r²SCAN run on monoclinic W₂TiMoO₈ [Cm] finished: volume = 11.1 Å³/atom
r²SCAN run on cubic Rb₄MgCo₃F₁₂ [Im-3m] finished: net moment = 0.15 μB/atom
PW91 run on tetragonal Sr₂Cu₃O₄Cl₂ [I4/mmm] (remark: doubtful) finished: density of states within about 0.4 eV of the Fermi level = 0.319 states/eV per atom, largest spin moment on one atom = 0.000 μB; vs observed: ordered moment 0.8 μB (single crystal, for Cu, 10 K, neutron diffraction)
r2SCAN+D3(BJ)-ATM run on tetragonal SrCaZrTiO₆ [P-42c], +2% uniaxial strain along [001] finished: hole mass (harmonic mean over directions) = 1.325 m_e, energy relative to the unstrained cell = 4.528 meV/atom, uniaxial stress, positive in tension = 5.684 GPa
PBEsol run on trigonal Cu₂GaScO₄ [P-3m1] (remark: without LO-TO splitting) finished: top optical phonon = 744 cm-1
PBEsol run on Ca2SrP2O8 [R-3m] finished: volume = 11.7 Å³/atom
PBE+U run on monoclinic V₃Ag₂GaO₈ [C2/m] finished: energy of formation = -1.90 eV/atom
LDA run on HfZrO4 [P21/c] (remark: doubtful: it includes the strain energy of another functional's geometry) finished: energy of formation = -3.86 eV/atom